DFT results

| Compound | Space group | Method | Atomic volume [Å3/atom] | experiment |
|---|---|---|---|---|
| intermetallic Er2Pt2Sn | No. 127 | DFT (PBE) | 21.8 | - |
| MoKrI3 | No. 51 | r2SCAN+rVV10 | 38.0 | - |
| H2Si3O5 | No. 40 | r2SCAN meta-GGA | 23.1 | - |
| silver copper iodide (AgCuI2) | No. 115 | r2SCAN+rVV10 | 30.4 | - |
| Li2GeO3 | No. 62 | r2SCAN meta-GGA | 10.7 | Li2GeO3 (Cmc21): volume 10.66 Å³/atom (diffraction) |
| iron vanadium fluoride (FeVF6) | No. 14 | r2SCAN+U | 12.6 | - |
| sodium thallium iodide (NaTlI2) | No. 140 | r2SCAN+rVV10 | 35.3 | - |
| Na2Mn(CO3)2 | No. 148 | r2SCAN+U | 10.9 | - |